Calculated properties

| Formula | Symmetry | Case | expt. | Method | Remark | Result |
|---|---|---|---|---|---|---|
| SrMgCdAs2O8 | R3 | - | - | r2SCAN+D3(BJ) | - | average high-frequency dielectric constant 3.327; mean long-wavelength refractive index 1.824; birefringence Δn (ne − no) -0.020 |
| Na2InGaTe4 | I-4 | - | - | AK13 | - | average high-frequency dielectric constant 4.933; mean long-wavelength refractive index 2.221 |
| Mg2SnO4 | Pbam | - | - | r2SCAN | - | average high-frequency dielectric constant 3.332; mean long-wavelength refractive index 1.825 |
| Cs2PbBrCl2I | Imm2 | - | - | PBEsol | - | average high-frequency dielectric constant 3.633; mean long-wavelength refractive index 1.906 |
| SrGeAs2O8 | C2/m | - | - | r2SCAN+D3(BJ)-ATM | - | average high-frequency dielectric constant 3.116; mean long-wavelength refractive index 1.765 |
| MgCd3S2TeSe | Cm | - | - | r2SCAN+D4 | - | average high-frequency dielectric constant 5.657; mean long-wavelength refractive index 2.378 |
| rutile GeO2 | P42/mnm | +3.6% shear strain between [001] and [100] | unstrained GeO2 (P42/mnm): electronic permittivity 4.4 (along c); unstrained GeO2 (tetragonal, rutile, P42/mnm): refractive index 2.05 | LDA | - | average high-frequency dielectric constant 4.322; mean long-wavelength refractive index 2.079 |
| ordered Ba0.75Sr0.25O | Pm-3m | - | - | AM05 | - | average high-frequency dielectric constant 4.122; mean long-wavelength refractive index 2.030; birefringence Δn (ne − no) 0.000 |
| BaSr3Ge2Se8 | Pm | - | - | PBEsol | doubtful | average high-frequency dielectric constant 6.556; mean long-wavelength refractive index 2.560 |
| CdPbSSe | P3m1 | - | - | AK13 | - | average high-frequency dielectric constant 5.448; mean long-wavelength refractive index 2.334 |
| RaTe | Fm-3m | - | - | r2SCAN | - | average high-frequency dielectric constant 5.076; mean long-wavelength refractive index 2.253; birefringence Δn (ne − no) 0.000 |
| ZnInAlTe4 | I-4 | - | - | PBEsol | doubtful | average high-frequency dielectric constant 9.629; mean long-wavelength refractive index 3.103 |
| Be3Zn3TeSe5 | Cm | - | - | r2SCAN | - | average high-frequency dielectric constant 6.238; mean long-wavelength refractive index 2.498 |
| MgCd5Se6 | C222 | - | - | AK13 | - | average high-frequency dielectric constant 5.038; mean long-wavelength refractive index 2.244 |
| ZnAl2SnN4 | I-4 | - | - | r2SCAN+D3(BJ) | - | average high-frequency dielectric constant 5.294; mean long-wavelength refractive index 2.301; birefringence Δn (ne − no) -0.016 |
| Lu2TeSeH2 | P-6m2 | (2,2) superlattice | - | PBEsol | doubtful | average high-frequency dielectric constant 10.82; mean long-wavelength refractive index 3.289 |
| InScAl3Sb5 | Imm2 | - | - | PBEsol | doubtful | average high-frequency dielectric constant 12.90; mean long-wavelength refractive index 3.592 |
| MgBe2ZnSe4 | P-42m | - | - | PBEsol+U | - | average high-frequency dielectric constant 5.951; mean long-wavelength refractive index 2.439; birefringence Δn (ne − no) 0.011 |
| Zn2HfO4 | C2/m | - | - | r2SCAN | - | average high-frequency dielectric constant 3.900; mean long-wavelength refractive index 1.975 |
| ZnTa2O6 | P4_2/mnm | -3% strain applied along the [001] axis | - | r2SCAN+D3(BJ) | - | average high-frequency dielectric constant 5.077; mean long-wavelength refractive index 2.253; birefringence Δn (ne − no) 0.062 |
| Ca2SnTe3 | Immm | - | - | PBEsol | doubtful | average high-frequency dielectric constant 12.44; direction-averaged lattice contribution to the thermal conductivity at 300 K 2.825 W m-1 K-1; average lattice thermal conductivity of the isotopically pure crystal at 300 K 2.873 W m-1 K-1; mean long-wavelength refractive index 3.527 |
| LiLuC2O6 | R-3 | - | - | PBEsol | - | average high-frequency dielectric constant 3.068; mean long-wavelength refractive index 1.752; birefringence Δn (ne − no) -0.239 |
| cubic perovskite AgTaO3 | - | - | - | PBEsol | - | average high-frequency dielectric constant 6.672; mean long-wavelength refractive index 2.583; birefringence Δn (ne − no) 0.000 |
| Ba2Mg2SeS3 | Pmm2 | - | - | r2SCAN+D3(BJ) | - | average high-frequency dielectric constant 4.751; mean long-wavelength refractive index 2.180 |
| FrRb2TaO4 | I-42m | (001) plane strained biaxially by +2%, remaining dimensions unchanged | - | r2SCAN | - | average high-frequency dielectric constant 2.656; mean long-wavelength refractive index 1.630; birefringence Δn (ne − no) 0.003 |
| Cu2ZnCl4 | P-42m | - | - | r2SCAN | - | average high-frequency dielectric constant 3.670; mean long-wavelength refractive index 1.916 |
| KAlS3 | Cmc2_1 | - | - | PBEsol | doubtful | average high-frequency dielectric constant 13.68; mean long-wavelength refractive index 3.698 |
| ordered Ba0.125Sr0.875Si2 | Pm | - | - | r2SCAN | doubtful | average high-frequency dielectric constant 11.53; mean long-wavelength refractive index 3.396 |
| cubic CaSiO3 perovskite | Pm-3m | - | CaSiO3 (wollastonite, P-1): refractive index 1.632 (at 589 nm, single listed value), size of the birefringence 0.014 (at 589 nm, gamma minus alpha) | AM05 | - | average high-frequency dielectric constant 3.826; mean long-wavelength refractive index 1.956; birefringence Δn (ne − no) 0.000 |
| KBrF2 | P6_3/mmc | using the RbBrF2 cell parameters | - | r2SCAN | - | average high-frequency dielectric constant 2.021; mean long-wavelength refractive index 1.422; birefringence Δn (ne − no) 0.208 |
| triclinic BiNbO4 | - | - | - | PBEsol | - | average high-frequency dielectric constant 6.594; mean long-wavelength refractive index 2.568 |
| KLu2NbO6 | C2/m | - | - | r2SCAN+D3(BJ) | - | average high-frequency dielectric constant 3.926; mean long-wavelength refractive index 1.981 |